{"compound": "Mn5Pt4Au", "space_group": "P4/mmm", "system": "spins ferromagnetic", "method": "r²SCAN", "average volume per atom [Å^3/atom]": 15.3}
{"compound": "gold(III) chloride", "space_group": "No. 14", "system": "at p = 8 GPa", "method": "HSE06+D3", "average volume per atom [Å^3/atom]": 20.4, "experimental value": "AuCl3 (P21/c) at ambient pressure: volume = 26.81 Å³/atom (diffraction)"}